With PBEsol, we obtain for In$_{4}$Ca$_{2}$SO$_{7}$ (R3m, No. 160) a longitudinal wave velocity of the polycrystalline aggregate of 5.242 km s⁻¹, an isotropic aggregate V$_{S}$ of 2.429 km s⁻¹ and a Θ$_{D}$ (elastic) of 330.5 K.
With PBEsol, we obtain for ordered Ta$_{0.5}$Nb$_{0.5}$AsP (Cm, No. 8) a bulk elastic modulus of 157 GPa.
Calculations on 1T-TiS2 (P-3m1) (-2% uniaxial strain along [11-20]) with LDA (remark: without LO-TO splitting) yield a highest phonon wavenumber at q = 0 (without LO–TO splitting) of 398 cm-1.
With OFR2, we obtain for PdTiS$_{2}$ (P$\bar{6}$m2, No. 187) a D(E) averaged from about 0.2 eV below to about 0.2 eV above E$_{F}$ of 0.824 states/eV per atom and an average Fermi velocity of 2.496 10⁵ m/s.
With HSE06, we obtain for Ba3Lu4O9 (R32) (+3.6% shear strain between [11-20] and [1-100]) a computed lowest direct bandgap of 4.696 eV. Experiment gives unstrained Ba3Lu4O9 (R3) a band gap of 5.64 eV (powder, diffuse reflectance).
With AFQMC, we obtain for MoLi$_{3}$O$_{3}$F$_{3}$ (R3, No. 146) a cohesive energy of the solid of 4.874 eV per atom.
With SOGGA11, we obtain for Cu$_{2}$LiSbS$_{4}$ (I$\bar{4}$, No. 82) a lowest optical-branch frequency at the BZ center (negative for an imaginary mode) of 14.20 cm-1.
With PBEsol+SOC, we obtain for AlMnCo$_{2}$ (P4/mmm, No. 123) a magnetic moment of 1.0 Bohr magnetons per atom. In the lab, AlMnCo2 (B2/L21) shows a saturation moment per atom of 1 μB (spontaneous magnetisation at 4.2 or 5 K).
With r2SCAN, we obtain for Ta2WMo (P4/mmm) an average volume per atom of 17 Å³/atom.
Calculations on PbGe$_{8}$Si$_{3}$ (P3m1, No. 156) (at 4 gigapascals) with PBEsol (remark: without LO-TO splitting) yield a highest phonon wavenumber at q = 0 (without LO–TO splitting) of 401 cm-1.
With PBEsol, we obtain for In$_{2}$Hf$_{4}$CO (P$\bar{3}$m1, No. 164) a bulk elastic modulus of 142 GPa.
With r2SCAN, we obtain for VNbB$_{8}$ (C2/m, No. 12) a D(E) averaged from about 0.2 eV below to about 0.2 eV above E$_{F}$ of 0.317 states/eV per atom.